rhombohedral Ba2BiTaO6 [R-3], pressure: 20 GPa | mTASK | calculated lowest direct band-gap energy E_dir: 3.060 eV [measured: Ba2BiTaO6 (R-3): band gap 3.2 eV (film, 40 nm, optical absorption)]
tetragonal Ba3Ca2Bi2O2 [P-4m2], cell parameters taken from Sr3Ca2Bi2O2 | GGA-PBEsol | calculated lowest direct band-gap energy E_dir: 0.168 eV
orthorhombic TiAl2 [Pmmn] | optB88-vdW | V/N: 17 A^3/atom [measured: TiAl2 (Cmmm): volume 16.09 Å³/atom (diffraction)]
monoclinic Cs3RbTl2In2Te4 [Pm] | GW (G0W0 from r2SCAN) | calculated energy gap: 1.9 eV
hexagonal HfAuGa [P-6m2] | LDA (VWN) (remark: doubtful: the cell's symmetry or starting geometry may have kept it from a lower structure) | density of states within about 0.4 eV of the Fermi energy: 0.483 states/eV per atom
tetragonal Rh3NiAl2 [P4/mmm] | MACE-MPA-0 (machine-learned potential) | V/N: 13 A^3/atom
orthorhombic V2Ir3 [Immm], pressure: 12 GPa | GGA-PBEsol | V/N: 13 A^3/atom
GaAsSiTe [P3m1] | rev-vdW-DF2 | lowest zone-centre optic mode frequency (negative when imaginary): 56.28 cm^-1